DFT results

CoNi3GeSi3 [Pm], +1% biaxial strain in the (010) plane | DFT-PBEsol | average volume per atom 12 Å³/atom
ordered Cd0.5Hg0.5S0.5Se0.5 [P3m1], (0001) in-plane biaxial strain of -1% | MACE-MPA-0 (machine-learned potential) | average volume per atom 28 Å³/atom
GaAlSe3 [R-3] | DFT-PBE | average volume per atom 22 Å³/atom
LaAlO3 [P63/mmc] | DFT-PBEsol | average volume per atom 13 Å³/atom [observed: LaAlO3 (Pm-3m): volume 11.08 Å³/atom (diffraction)]
ordered Ta0.5Nb0.5WO4 [Cmmm] | PET-OMAD-S (machine-learned potential) | average volume per atom 11 Å³/atom
Pb4Sb2S5Te2 [R-3m] | rev-vdW-DF2 | average volume per atom 28 Å³/atom
TaNbCN [R-3m], R-3m configuration, 25% heteroatomic pairs | PET-MAD-S 1.6 (machine-learned potential) | average volume per atom 11 Å³/atom
EuRu2Ga10 [Cmcm] | PBE+U | average volume per atom 17 Å³/atom
Sc2CuS4 [I4/mmm] | SevenNet-0 (machine-learned potential) | average volume per atom 19 Å³/atom
ordered Hg0.5Zn0.5Se0.5Te0.5 [R3m], (10-10) in-plane biaxial strain of -3% | DFT-r2SCAN | average volume per atom 28 Å³/atom
LaMnPO [P4/nmm], under 4 GPa | DFT-r2SCAN | average volume per atom 17 Å³/atom
ordered PbZr0.5Ti0.5O3 [P4mm] | CHGNet 0.3.0 (machine-learned potential) | average volume per atom 14 Å³/atom
W [Fm-3m] | GFN1-xTB (tight binding) | average volume per atom 17 Å³/atom [observed: W (Im-3m): volume 15.85 Å³/atom (diffraction)]
CaLa2CrO6 [R-3] | MACE-MPA-0 (machine-learned potential) | average volume per atom 14 Å³/atom
AlB7N8 [Imm2] | GFN1-xTB (tight binding) (remark: doubtful: it relaxed to a cell whose proportions differ from the given one's by over 8%) | average volume per atom 11 Å³/atom
GdRu2Zn10 [Cmcm] | PBE+U | average volume per atom 16 Å³/atom